DFT results

cubic AlRu3 (Fm-3m, no. 225), 12 GPa / MACE-MPA-0 (machine-learned potential) / volume 13.4 Å³/atom
rocksalt vanadium carbide (Fm-3m, no. 225) / DFT (LDA) / volume 8.5 Å³/atom [observed: volume 9.14 Å³/atom (diffraction)]
zinc-blende GaN (F-43m), +1.5% uniaxial strain along [111] / GFN1-xTB (tight binding) / volume 13.0 Å³/atom [observed: unstrained GaN (P63mc): volume 11.52 Å³/atom (diffraction)]
cubic Cs2CuF6 (Fm-3m, no. 225), uniaxial strain ε = -2% along [111] / vdW-DF-cx (remark: doubtful) / volume 18.1 Å³/atom [observed: unstrained Cs2CuF6 (Fm-3m): volume 19.41 Å³/atom (diffraction)]
orthorhombic AsCaNaO4 (Pnma, no. 62), +3% (001) biaxial strain / PET-OMat-S (machine-learned potential) / volume 15.4 Å³/atom [observed: unstrained AsCaNaO4 (Pnma): volume 14.32 Å³/atom (173 K, diffraction)]
ScCuSTe (Pmm2), -2% uniaxial strain along [001] / DFT (r2SCAN) / volume 21.5 Å³/atom
cubic perovskite lead metastannate / DFT (PBE) / volume 14.0 Å³/atom [observed: PbSnO3 (Fd-3m): volume 15.39 Å³/atom (diffraction)]
triclinic AuF6O2 (P-1, no. 2), uniaxial strain ε = -3% along [100] / rev-vdW-DF2 / volume 12.8 Å³/atom [observed: unstrained AuF6O2 (P-1): volume 13.27 Å³/atom (diffraction)]